Computed values

r2SCAN+rVV10 run on Sr4ZnCdGe4O2S12 (P-4) (remark: doubtful) finished: reciprocal of the direction-averaged inverse hole effective mass = 2.563 m₀
PBEsol run on Zr4NiIrGe2Si2 (Cm, #8) finished: formation energy = -1.0 eV/atom
LDA run on NbCu4 (I4/m, #87) finished: DOS near E_F (about ±0.2 eV) = 0.656 states/eV per atom
r²SCAN run on SrRuFeO6 (P-31c) finished: formation energy = -1.7 eV/atom
SevenNet-l3i5 (machine-learned potential) run on Ga6SeTe8 (P3m1, #156) (remark: doubtful: it includes the strain energy of another functional's geometry) finished: formation energy = -0.2 eV/atom
HSE06 run on TaAl8 (I4/mmm) finished: DOS near E_F (about ±0.2 eV) = 0.487 states/eV per atom
r2SCAN-L run on Y2Ga2Ge2N (I4/mmm, #139), at 5 GPa finished: theoretical energy gap = 0.0 eV
mBJ run on ordered PbSn3Se3.5S0.5 (Cm, #8) finished: m_e* = 0.21 m₀
LDA run on ZrMoS2Te2 (P-6m2) (remark: doubtful: it includes the strain energy of another functional's geometry) finished: formation energy = -0.9 eV/atom
HSE06+D3(BJ) run on C2H6Br5SeTa (Cmc21, #36), at 2 GPa finished: theoretical energy gap = 2.7 eV
HSE06 run on CuCd2GaS4 (I-42m, #121) finished: average volume per atom = 22 Å³ per atom
SOGGA11 run on α-AgAlO2, -2.4% uniaxial strain along [1-100] finished: average volume per atom = 11 Å³ per atom [experiment: unstrained AgAlO2 (P63/mmc): volume = 11.09 Å³/atom (diffraction)]
GLLB-SC run on Ba2HgSe2F2 (P-4m2, #115) finished: reciprocal of the direction-averaged inverse hole effective mass = 0.810 m₀
DD-RSH-CAM run on PSF3 (Pmn21, #31), at 8 GPa finished: theoretical minimum direct band gap = 8.448 eV
rev-vdW-DF2 run on NaAg3HfTe4 (P-43m, #215), +0.8% uniaxial strain along [001] finished: theoretical minimum direct band gap = 1.907 eV
MGGAC run on C10H6Cl2N2S2 (P-1, #2), at 3 GPa finished: reciprocal of the direction-averaged inverse hole effective mass = 3.841 m₀